First-principles data

crystal; space group; case; functional; result; experimental value
PbBi6Te10; R-3m, No. 166; -2.25% biaxial strain in the (0001) plane; PBE+D3(BJ); strain normal to the (0001) plane 2.518 %; -
Li2CO3; C2/m; -; PET-MAD-S 1.6 (machine-learned potential); volume 8.9 Å³ per atom; Li2CO3 (C2/c): volume = 9.74 Å³/atom (diffraction)